Simulation summary

r2SCAN, from the Fermi surface predicts that Pt3Cd2 in P4/m has an average Drude plasma frequency of 4.42 eV. r2SCAN meta-GGA predicts that the (061) facet of orthorhombic thorium aluminum silicide (ThAl$_{4}$Si$_{2}$) in Cmmm, orthorhombic has an E$_{surf}$ of 1.03 J m-2. r2SCAN meta-GGA gives CoNiSi4 in P4/mmm a shear modulus of 88 GPa and a tensile modulus of 228 GPa. anisotropic Eliashberg theory in PBEsol, with spin-orbit coupling predicts that tetragonal AuPb$_{3}$ intermetallic in I$\bar{4}$2m, tetragonal has a Tc within anisotropic Migdal-Eliashberg theory (SOC included) of 3.8 K. r2SCAN meta-GGA gives orthorhombic CaYCu$_{3}$ intermetallic in Cmcm, orthorhombic (wavelength: 633, thickness: 10) a CIE b* of 15, a CIELAB chroma C*$_{ab}$ of 15, an α$_{sol}$ (flat surface) of 30 %, a light transmittance τ$_{v}$ of a layer of thickness 10 nm under daylight illumination of 46 %, an energy width of the hyperbolic regime of 0.00 eV and a reflectivity difference ΔR between polarisations at λ = 633 nm of 12 points. r2SCAN meta-GGA predicts that monoclinic strontium palladium zinc phosphide (Sr$_{4}$Pd$_{5}$ZnP$_{6}$) in C2/m, monoclinic has a shear modulus of 46 GPa and a tensile modulus of 117 GPa. HSE06 hybrid DFT predicts that Sr2Hf7O16 in R-3 has a phonon thermal conductivity along a at 300 K from the BTE with HSE06 force constants of 5.35 W m⁻¹ K⁻¹, a HSE06-BTE κ$_{l}$ ∥ b at 300 K of 5.35 W m⁻¹ K⁻¹, a c-axis κ$_{l}$ at T = 300 K obtained by solving the BTE at the HSE06 level of 6.30 W m⁻¹ K⁻¹, a mean free path above which phonons carry half of the heat at 300 K (Boltzmann transport, HSE06) of 41.5 nm, an average isotopically pure lattice thermal conductivity at 300 K (BTE, HSE06) of 5.67 W m⁻¹ K⁻¹ and a four-phonon scattering fraction for heat-carrying phonons at 300 K (BTE, HSE06) of 4.3 %. DD-r2SCANH with spin-orbit coupling predicts that orthorhombic BaGe$_{2}$O$_{5}$ in Cmce, orthorhombic has a lowest direct band-to-band transition energy minus band gap in DD-r2SCANH of 0.00 eV. r2SCAN+rVV10 gives MnAu8 in I4/mmm a ΔH$_{f}$ of -0.10 eV/atom. r2SCAN+rVV10 predicts that monoclinic AgCuIn$_{2}$Te$_{2}$Se$_{2}$ in C2, monoclinic has a B$_{0}$ of 53 GPa. r2SCAN+U gives Li2CaUF8 in I-4 a B$_{0}$ of 74 GPa. r2SCAN meta-GGA gives tetragonal potassium bismuth oxide (KBiO$_{3}$) in I4/mcm, tetragonal a mean atomic volume of 14.6 Å^3/atom. r2SCAN meta-GGA gives the (10$\bar{1}$3) facet of hexagonal zirconium iron germanide (Zr$_{2}$Fe$_{3}$Ge) in P6$_{3}$/mmc, hexagonal an E$_{surf}$ of 2.19 J m-2. r2SCAN+rVV10 gives CdIn2SnAs4 in I-42m a Λ$_{50}$ at 300 K (phonon BTE, r2SCAN) of 306.7 nm and a relative weight of four-phonon processes in the scattering of heat-conducting phonons at 300 K (r2SCAN Boltzmann transport) of 24.1 %. r2SCAN+rVV10 predicts that ScInS3 in I41/amd has a volumetric mass density of 3.68 g cm⁻³, an energy above the convex hull of competing phases of 34 meV per atom and a cohesive energy of 4.68 eV/atom. r2SCAN meta-GGA predicts that tetragonal calcium thulium manganese silicide (CaTm$_{3}$Mn$_{4}$Si$_{4}$) in P4mm, tetragonal has a shear modulus of 59 GPa and a tensile modulus of 143 GPa. Meep, on r2SCAN+U with the gap of HSE06 predicts that LiGdMo2O8 in P2/c has a WGP ER (λ = 248 nm) of 15.7 dB and a pass-axis transmittance of the wire grid at 248 nm of 49 %. the Boltzmann equation for a metal (r2SCAN, scaled by Ziman's formula, with PBEsol's spin-orbit correction) predicts that epsilon-TaN in P$\bar{6}$2m, hexagonal has a Ziman resistivity ρ$_{e}$-ph at T = 77 K (r²SCAN plus SOC correction, if any) of 1.25 μΩ cm. r2SCAN meta-GGA gives orthorhombic calcium gallium sulfide (CaGa$_{2}$S$_{4}$) in Cccm, orthorhombic a volumetric mass density of 3.29 g cm⁻³, an energy above the convex hull of competing phases of 19 meV per atom and a cohesive energy of 4.08 eV/atom. r2SCAN meta-GGA gives tetragonal YCoBC in P4/nmm, tetragonal a highest Γ-point phonon frequency without LO–TO splitting of 1072 cm-1, a frequency of the lowest-lying optical mode of 119 cm-1 and an in-phase vibration frequency of Y and its periodic replicas of 165.7 cm-1. r2SCAN meta-GGA predicts that trigonal SrTiTeO$_{6}$ in P312, trigonal has a shear modulus of 47 GPa and a tensile modulus of 123 GPa. Meep, on r2SCAN gives hexagonal Sc$_{5}$Sn$_{3}$ intermetallic in P6$_{3}$/mcm, hexagonal a WGP ER (λ = 365 nm) of 20.9 dB and a pass-axis transmittance of the wire grid at 365 nm of 66 %. r2SCAN meta-GGA gives hexagonal scandium silicide (Sc$_{5}$Si$_{3}$) in P6$_{3}$/mcm, hexagonal an electrical resistivity of a square nanowire 8 nm wide at 300 K (r2SCAN) of 122.7 μΩ cm. r2SCAN+rVV10 predicts that monoclinic KSeO$_{2}$F in P2$_{1}$/m, monoclinic has a mean atomic volume of 17.6 Å^3/atom. r2SCAN meta-GGA gives orthorhombic Ba$_{2}$AuCd$_{5}$ intermetallic in Cmcm, orthorhombic a volumetric mass density of 7.42 g cm⁻³, an energy above the convex hull of competing phases of 24 meV per atom, a cohesive energy of 2.01 eV/atom and an electronic DOS g(E$_{F}$) of 0.60 per eV per atom. r2SCAN meta-GGA predicts that orthorhombic Sc$_{2}$SiSe in Cmcm, orthorhombic has a volumetric mass density of 4.27 g cm⁻³, an energy above the convex hull of competing phases of 4 meV per atom, a cohesive energy of 5.18 eV/atom and an electronic DOS g(E$_{F}$) of 0.44 per eV per atom. r2SCAN+rVV10 predicts that orthorhombic Nb$_{8}$Mo intermetallic in Fmmm, orthorhombic has a mean interband contribution to Im ε between 800 and 2500 nm of 22.4, an average 700–1350 nm optical absorption per particle volume for a small spherical nanoparticle in water of 4.4 μm² per μm³ and an average 400–700 nm optical absorption per particle volume for a small spherical nanoparticle in water of 11.7 μm² per μm³. r2SCAN+rVV10 predicts that zinc-blende InBi has a shear modulus of 16 GPa and a tensile modulus of 43 GPa. Boltzmann equation in the hybrid HSE06, with Hg's mass set to 65.4 predicts that MgHgZn2S4 in I-42m (temperature: 300, mass of: Hg, mass: 65.4) has a coherence fraction κ$_{C}$/κ$_{L}$ at 300 K (HSE06 phonon BTE, one element's mass changed) of 2.00 %, a 4ph share of the total scattering rate of heat-carrying phonons at 300 K (HSE06 phonon BTE, mass substitution on one element) of 18.0 %, a phonon mean free path at 50% cumulative lattice thermal conductivity at 300 K (BTE, HSE06, one element's mass changed) of 155.8 nm, an a-axis phonon thermal conductivity κ$_{ph}$ at T = 300 K from HSE06 Boltzmann transport with one element's mass artificially changed of 7.88 W m⁻¹ K⁻¹, a κ$_{ph}$,b (300 K, HSE06 BTE, modified mass for one atomic species) of 7.88 W m⁻¹ K⁻¹ and a κ$_{lat}$,c (300 K, BTE, HSE06, mass substitution on one element) of 6.77 W m⁻¹ K⁻¹. HSE06+D3 gives orthorhombic Sb$_{4}$S$_{3}$ in Pnma, orthorhombic a mean atomic volume of 27.5 Å^3/atom. r2SCAN, with independent particles predicts that monoclinic zirconium tantalum carbide (ZrTa$_{5}$C$_{6}$) in C2/m, monoclinic has an optical constant k of the film at 193 nm of 2.14 and a film n at 193 nm of 2.12. HSE06 hybrid DFT gives orthorhombic yttrium gallium oxide (Y$_{3}$GaO$_{6}$) in Cmc2$_{1}$, orthorhombic a calculated energy gap of 5.45 eV. In the lab, Y3GaO6 (Cmc21) shows a band gap of 5.49 eV (powder, UV-visible absorption).